Simulation summary

Task: estimate the DFT (PBEsol) result for Pb₂CdSnSe₂S₂ (Pm) (3 + 3 superlattice).
Answer: formation energy -0.49 eV per atom

Task: estimate the HSE06 hybrid DFT result for Hf₃Nb₃Sn₂ (R3̄) (2 + 2 superlattice).
Answer: density of states within about 0.4 eV of the Fermi level 0.702 states/eV per atom

Task: estimate the DFT (PBEsol) result for BeHgSiGeAs₄ (P2) (2 + 2 superlattice).
Answer: hole mass (harmonic mean over directions) 0.107 m_e

Q: What does r2SCAN meta-GGA give for ceria (cerium(IV) oxide) (Fm3̄m)?
A: The bulk modulus is 192 GPa.
In experiments on it, the bulk modulus is 202 GPa (cubic fluorite, high-pressure powder XRD).

Q: What does r2SCAN meta-GGA give for AgAuAl₂S₄ (P3m1) (2 + 2 superlattice)?
A: The electron effective mass is 0.50 electron masses.

Q: What does DFT-LDA give for IrGe (P63/mmc)?
A: The density of states within about 0.4 eV of the Fermi level is 0.360 states/eV per atom.

Q: What does PET-OMat-S (machine-learned potential) give for Cu₃Ni₃Sn₂ (P6̄m2) (1 + 1 superlattice)?
A: The elastic Debye temperature is 307.6 K.

Q: What does HSE06 hybrid DFT give for CsAg2IBrCl (Amm2) (1 + 1 superlattice)?
A: The theoretical band gap is 3.32 eV.

Q: What does DFT (PBEsol) give for SrCaO₂ (R3̄m) (1 + 1 superlattice)?
A: The elastic Debye temperature is 521.6 K.

Task: estimate the revTPSS result for Zr3In (Pm-3n).
Answer: density of states within about 0.4 eV of the Fermi level 1.156 states/eV per atom

Task: estimate the DFT-LDA result for Li₂AgSb (F4̄3m).
Answer: volume 17.1 Å³ per atom
When it is measured, the volume is 17.83 Å³/atom (diffraction).

Task: estimate the PBE0@PBE result for an atomically thin sheet of HfSSe (two layers, turned 180°, Se over S).
Answer: theoretical band gap 2.22 eV